[MACE-MPA-0 (machine-learned potential)] trigonal IrCu2Ni in P3m1, no. 156: shear modulus (Hill average) = 72.33 GPa, Young's modulus (Hill average) = 193.1 GPa, elastic constant C11 = 329.0 GPa, elastic constant C12 = 180.4 GPa, elastic constant C13 = 113.4 GPa, elastic constant C33 = 293.9 GPa
[PBEsol] Si2Al3 in Immm: density of states within about 0.2 eV of the Fermi level = 0.417 states/eV per atom
[PBEsol] trigonal Cr5FeSe3Te3 in P3m1, no. 156, under biaxial strain of -1% in the (0001) plane: strain normal to the (0001) plane = 0.895 %
[r²SCAN] hexagonal WC, under biaxial strain of +3% in the (0001) plane: density of states within about 0.2 eV of the Fermi level = 0.156 states/eV per atom, mean Fermi velocity = 5.176 10⁵ m/s, energy relative to the unstrained cell = 49.19 meV/atom, mean in-plane stress, positive in tension = 24.04 GPa
[PBEsol] rhombohedral Al2CS in R3m, no. 160, biaxially strained by -3.6% in the (0001) plane, cell otherwise fixed: calculated smallest direct gap = 1.463 eV
[r²SCAN+rVV10] orthorhombic InB3N4 in Imm2, no. 44: density = 3.807 g/cm³, mean distance to the nearest neighbour = 1.521 Å, lattice constant a = 2.680 Å, lattice constant b = 12.94 Å, lattice constant c = 5.115 Å, mean distance from the In site to its 3 nearest neighbours = 1.881 Å
[MACE-MPA-0 (machine-learned potential)] cubic Tl2LiScF6 in Fm-3m, no. 225, under 6 GPa: bulk modulus = 66 GPa
[MACE-MPA-0 (machine-learned potential)] tetragonal PbAl2HfO6 in P4/mmm, no. 123 (remark: without LO-TO splitting): top optical phonon = 841 cm-1
[SevenNet-0+D3(BJ) (machine-learned potential)] Bi2GaAlO6 in P-6m2: bulk modulus = 162 GPa
[PBE] rock-salt KI (remark: without LO-TO splitting): top optical phonon = 88 cm-1; vs measured: KI (Fm-3m): highest zone-centre phonon 101 cm⁻¹ (film, far-infrared transmission)
[MACE-MPA-0 (machine-learned potential)] monoclinic Cu7AuIn4 in P2/m, no. 10: lowest optical phonon at the zone centre (negative if imaginary) = -46.23 cm⁻¹
[PBE] rhombohedral Mg2ZrHfS6 in R3, no. 146, in the unit cell of Mg2ZrTiS6: mean distance to the nearest neighbour = 2.506 Å, mean distance from the Hf site to its 6 nearest neighbours = 2.531 Å
[LDA] TaS2 in R-3m (remark: doubtful: it includes the strain energy of another functional's geometry): energy of formation = -1.2 eV/atom; vs measured: TaS2 (phase not stated): formation enthalpy -354 kJ/mol (298.15 K)
[BLYP] tetragonal CdNi2O4 in I41/a, no. 88 (remark: doubtful: it includes the strain energy of another functional's geometry): energy of formation = -1.0 eV/atom
[PET-OMat-S (machine-learned potential)] TiHf2NbC4 in C2/m, -1.6% biaxial strain in the (100) plane: volume = 11 Å³/atom
[PBEsol] rhombohedral PbFe2TiO6 in R3, no. 146, biaxially strained by +1% in the (0001) plane, cell otherwise fixed: largest spin moment on one atom = 3.660 μB, energy relative to the unstrained cell = 2.189 meV/atom, mean in-plane stress, positive in tension = 3.794 GPa
[r²SCAN] orthorhombic Cs2O in Pnma, no. 62 (remark: doubtful): mean distance to the nearest neighbour = 2.721 Å, lattice constant a = 6.975 Å, shortest distance from Cs to another atom = 2.702 Å
[PBEsol] beta-Si3N4, under 20 GPa: change in volume = -6.962 %
[PBE] Bi2Te2S, free-standing 2D crystal: lattice constant a = 4.283 Å, mean distance to the nearest neighbour = 3.040 Å, height between the outermost atoms = 7.084 Å
[PBE+D3(BJ)] trigonal PtReS3Se in P3m1, no. 156: density of states within about 0.2 eV of the Fermi level = 0.882 states/eV per atom, spin polarisation near the Fermi level = 3.89 %, largest spin moment on one atom = 0.158 μB
[PBE] orthorhombic La2Co3 in Cmce, no. 64, +2% strain applied along the [100] axis: volume = 19 Å³/atom; vs measured: unstrained La2Co3 (Cmce): volume 19.59 Å³/atom (diffraction)
[PBEsol+D3(BJ)] cubic KO4Cl in F-43m, no. 216 (remark: without LO-TO splitting): top optical phonon = 1046 cm-1
[PBEsol] κ-Fe3AlC in Pm-3m, no. 221 (remark: without LO-TO splitting): top optical phonon = 711 cm-1
[PBEsol] orthorhombic InAlPSb in Pmm2, no. 25: lattice constant a = 5.238 Å, lattice constant b = 5.238 Å, lattice constant c = 3.154 Å, density = 5.652 g/cm³, mean distance to the nearest neighbour = 2.697 Å, shortest distance from In to its first shell of neighbours = 2.672 Å
[PBEsol] 2H-SiC, under biaxial strain of +1.5% in the (0001) plane: volume = 11 Å³/atom; vs measured: unstrained SiC (P63mc): volume 10.34 Å³/atom (diffraction)
[WC] wurtzite BP in P63mc, at 5 GPa: volume = 11 Å³/atom; vs measured: BP (F-43m) at ambient pressure: volume 11.68 Å³/atom (diffraction)
[PBEsol] trigonal CdHgS2 in P3m1, no. 156: lattice constant a = 4.150 Å, lattice constant c = 6.751 Å, density = 6.220 g/cm³, mean distance to the nearest neighbour = 2.534 Å, shortest distance from Hg to its first shell of neighbours = 2.544 Å, longest distance from Hg to its first shell of neighbours = 2.552 Å
[PBE] InSe, free-standing 2D crystal, in-plane uniaxial ε = +1.2%, ⊥ shortest lattice translation: energy relative to the unstrained cell = 0.536 meV/atom, uniaxial stress, positive in tension = 0.557 N/m
[LDA] rhombohedral InGaAsSb in R3m, no. 160: density of states within about 0.2 eV of the Fermi level = 0.133 states/eV per atom
[r²SCAN0] zinc-blende InP in F-43m, no. 216, under biaxial strain of +2.4% in the (001) plane: calculated band gap = 2.1 eV; vs measured: unstrained InP (cubic (-43m), F-43m): band gap 1.35 eV
[PBEsol] tetragonal RuNiGe2 in P4/mmm, no. 123, +3.6% shear, axes [110] and [001]: density of states within about 0.2 eV of the Fermi level = 0.495 states/eV per atom, mean Fermi velocity = 4.260 10⁵ m/s, energy relative to the unstrained cell = 1.909 meV/atom, shear stress = 1.457 GPa
[PET-OMat-S (machine-learned potential)] tetragonal Na2BaNBr in P4/mmm, no. 123: bulk modulus = 28 GPa